DFT results

Ga2S2Te (I41md); HSE06; calculated bandgap: 3.07 eV
Ag2Sn3GeTe6 (C2/m); r2SCAN; V/N: 28.2 Å³ per atom
rhombohedral MoCdF<sub>6</sub> (R-3, #148), under biaxial strain of +0.8% in the (0001) plane; WC; V/N: 14.5 Å³ per atom
trigonal ordered CdS<sub>0.5</sub>Se<sub>0.5</sub> (P3m1, #156), applied [11-20]–[1-100] shear of +2.25%; r2SCAN; calculated bandgap: 1.12 eV
tetragonal Fe<sub>2</sub>TiSr<sub>3</sub>O<sub>9</sub> (P4/mmm, #123); HSE06; calculated bandgap: 0.00 eV
rhombohedral Al<sub>3</sub>Tl<sub>2</sub>In<sub>2</sub>Sb<sub>7</sub> (R3m, #160); PBEsol; V/N: 32.8 Å³ per atom
monoclinic PbAgLiK<sub>2</sub>O<sub>4</sub> (Cm, #8); PBEsol (remark: doubtful: the gap is so narrow that the bands may be inverted); conduction-band effective mass: 0.34 m_e
tetragonal PdNi<sub>2</sub>Co (P4/mmm, #123); PBEsol+SOC; DOS near E<sub>F</sub> (about ±0.2 eV): 1.137 states/eV per atom; largest local spin magnetic moment μ<sub>spin</sub>: 1.765 μ_B; max. abs. orbital moment on a single atom: 0.078 μ_B
TiNbCu4Al2 (P4/mmm), +2% biaxial strain in the (001) plane; WC (remark: doubtful); total magnetic moment per atom: 0.09 Bohr magnetons per atom
rhombohedral FeTi<sub>2</sub>N (R-3m, #166); HSE06; ΔE<sub>f</sub>: -0.95 eV atom⁻¹
La3RhTe2 (I4/mmm), on the lattice of La3RhSe2; AM05; calculated bandgap: 0.00 eV
PbCuPt2O6 (Cmmm); HSE06; largest local spin magnetic moment μ<sub>spin</sub>: 0.667 μ_B
triclinic Ge<sub>2</sub>H<sub>7</sub>N<sub>3</sub>O<sub>2</sub> (P-1, #2); rVV10; bulk modulus K: 16 GPa
rhombohedral platinum (Pt) (R-3m, #166), under biaxial strain of -2% in the (0001) plane; r2SCAN; DOS near E<sub>F</sub> (about ±0.2 eV): 1.421 states/eV per atom; average electron speed at the Fermi level: 4.581 10⁵ m/s; strain energy: 17.45 meV per atom; average in-plane stress (σ<sub>xx</sub> + σ<sub>yy</sub>)/2 (tensile > 0): -10.06 GPa
orthorhombic In<sub>3</sub>Ni<sub>5</sub> (Cmmm, #65), under biaxial strain of +0.8% in the (010) plane; SevenNet-l3i5 (machine-learned potential); strain energy: 0.784 meV per atom; average in-plane stress (σ<sub>xx</sub> + σ<sub>yy</sub>)/2 (tensile > 0): 1.079 GPa
Ca3ScAu4 (P4/mmm), -4.5% biaxial strain in the (001) plane; r2SCAN-L; DOS near E<sub>F</sub> (about ±0.2 eV): 0.678 states/eV per atom
hexagonal TlY<sub>2</sub>RbSe<sub>4</sub> (P-6m2, #187), under biaxial strain of +1% in the (11-20) plane; PBEsol; direction-averaged hole mass m<sub>h</sub> (harmonic mean): 0.578 m_e; strain energy: 1.375 meV per atom; average in-plane stress (σ<sub>xx</sub> + σ<sub>yy</sub>)/2 (tensile > 0): 0.795 GPa
monoclinic Sn<sub>3</sub>STe<sub>2</sub> (Cm, #8); r2SCAN+rVV10; V/N: 29.5 Å³ per atom
orthorhombic copper aluminium ditelluride (CuAlTe<sub>2</sub>) (Pmm2, #25); GW (G0W0 from r2SCAN); calculated bandgap: 1.54 eV; vs measured: CuAlTe2 (I-42d): band gap 2.18 eV (single crystal, 80 K, absorption edge from transmission and reflection)
tetragonal In<sub>3</sub>B<sub>2</sub>Sb<sub>5</sub> (I-4m2, #119); LDA; DOS near E<sub>F</sub> (about ±0.2 eV): 0.114 states/eV per atom
ScAsS2 (C2/c); HSE06; calculated bandgap: 0.00 eV
tetragonal ordered Zr<sub>0.75</sub>Ti<sub>0.25</sub>O<sub>2</sub> (I-42m, #121), under biaxial strain of +1.6% in the (001) plane; HSE06; V/N: 11.2 Å³ per atom
monoclinic SnMgCSe (C2, #5); MACE-MPA-0 (machine-learned potential); V/N: 20.6 Å³ per atom
rhombohedral cadmium hafnate (CdHfO<sub>3</sub>) (R-3, #148), pressurized to 6 GPa; GW (G0W0 from PBE); calculated smallest valence-to-conduction band gap at the same k-point: 4.690 eV
Ba2Mg6PbSi2 (Cm); SevenNet-l3i5 (machine-learned potential); bulk modulus K: 34 GPa
hexagonal Sn<sub>2</sub>Zn<sub>3</sub>RhLa<sub>3</sub> (P-62m, #189); PBEsol; ΔE<sub>f</sub>: -0.63 eV atom⁻¹
tetragonal silicon(IV) oxide (SiO<sub>2</sub>) (I4<sub>1</sub>/amd, #141); r2SCAN+D3(BJ) (remark: doubtful: it includes the strain energy of another functional's geometry); relative energy vs. the C2/m polymorph: 25.88 meV per atom
InScN2 (P-3m1), P-3m1 order with 25% unlike pairs; LDA (remark: doubtful: it includes the strain energy of another functional's geometry); ΔE<sub>f</sub>: -1.30 eV atom⁻¹
monoclinic Rh<sub>8</sub>RuOs (P2/m, #10), (100) in-plane biaxial strain of -3%, no out-of-plane cell relaxation; r2SCAN (remark: doubtful); strain energy: 62.98 meV per atom
tetragonal Li<sub>3</sub>Ag<sub>5</sub> (P4/mmm, #123), pressurized to 12 GPa; MN15-L; DOS near E<sub>F</sub> (about ±0.2 eV): 0.309 states/eV per atom
monoclinic ZnMgPb<sub>2</sub>Se<sub>4</sub> (Pm, #6); PET-OMat-S (machine-learned potential); ΔE<sub>f</sub>: -0.68 eV atom⁻¹
tetragonal BaFe2As2 (I4/mmm); PBE; total magnetic moment per atom: 0.00 Bohr magnetons per atom